BaTiO3 [Amm2], -2.4% biaxial strain in the (001) plane, other dimensions held
functional: GGA-PBEsol
static dielectric constant ε0: 75.8
experimental value: unstrained BaTiO3 (orthorhombic perovskite, Amm2): static permittivity 800 (213 to 268 K, approximate, below 100 MHz)

open-framework silicon (Si24), -2.4% uniaxial strain along [010]
functional: HSE06@PBE
calculated band gap: 0.90 eV
experimental value: unstrained Si (open-framework Si24, Cmcm): band gap 1.3 eV (quasidirect)

rock-salt yttrium mononitride [Fm-3m, #225]
functional: PET-OMAD-S (machine-learned potential)
longitudinal wave velocity of the polycrystalline aggregate: 7.301 km s⁻¹
vt (polycrystal): 4.505 km s⁻¹
Debye temperature from elastic constants: 609.4 K

monoclinic Li2MnO3, +0.8% uniaxial strain along [010]
functional: PBE+U
largest atomic spin magnetic moment: 2.923 μB
experimental value: unstrained Li2MnO3 (C2/m): ordered moment 2.296 μB (single crystal, for Mn, 10 K, single-crystal neutron diffraction)

HfNb3O8 [C2/m]
functional: PET-OMat-S (machine-learned potential)
isotropic shear modulus μ (Hill approximation): 82.52 GPa
Young's modulus (Voigt–Reuss–Hill average): 218.9 GPa
isotropic Poisson ratio (VRH): 0.326
longitudinal wave velocity of the polycrystalline aggregate: 7.018 km s⁻¹
vt (polycrystal): 3.563 km s⁻¹
Debye temperature from elastic constants: 512.9 K

tetragonal LaFe4Al8 [I4/mmm, #139]
functional: GGA-PBE
V/N: 15.2 Å³/atom

orthorhombic KLiTa2O6 [Cmmm, #65]
functional: GGA-PBE
E_f: -2.63 eV per atom

stannite copper cadmium tin selenide
functional: GGA-PBEsol
V/N: 24.1 Å³/atom
experimental value: volume 24.26 Å³/atom (diffraction)

orthorhombic ordered Mg0.25Zn0.75O [Amm2, #38], +1.5% uniaxial strain along [001]
functional: rigid-ion Morse (force field)
V/N: 12.3 Å³/atom

rhombohedral Ti6VC2N5 [R3m, #160], +1.5% biaxial strain in the (0001) plane
functional: GGA-PBEsol
V/N: 9.5 Å³/atom

trigonal BeZn3S3Se [P3m1, #156]
functional: GGA-PBEsol
E_f: -0.79 eV per atom

hexagonal WSiC2 [P63mc, #186]
functional: PET-OMat-S (machine-learned potential)
lowest q = 0 optical phonon frequency ν_opt (minus sign if imaginary): 58.69 cm-1

ZrTi9Ge6 [Amm2], +0.8% biaxial strain in the (010) plane
functional: PET-OMat-S (machine-learned potential)
E(ε) − E(0): 1.444 meV/atom
direction-averaged in-plane stress σip (positive for tension): 1.715 GPa

trigonal ordered MoS1.25Se0.75 [P3m1, #156], -1% biaxial strain in the (0001) plane
functional: PBE+D3(BJ)
harmonic mean of the directional hole effective masses: 1.067 m0
E(ε) − E(0): 2.992 meV/atom
direction-averaged in-plane stress σip (positive for tension): -2.683 GPa

hexagonal yttria [P-3m1, #164]
functional: GGA-PBEsol
unit-cell edge length a: 3.637 angstrom
c-axis length: 5.783 angstrom
ρ: 5.660 g cm⁻³
mean NN distance: 2.257 angstrom
minimum distance from O to its nearest neighbors: 2.185 angstrom
longest O–neighbour distance in the first coordination sphere: 2.545 angstrom
experimental value: Y2O3 (bixbyite, Ia-3): density 5.04 g/cm³

tetragonal BaReBi2 [I-4m2, #119]
functional: r²SCAN
remark: doubtful: it includes the strain energy of another functional's geometry
E_f: 0.02 eV per atom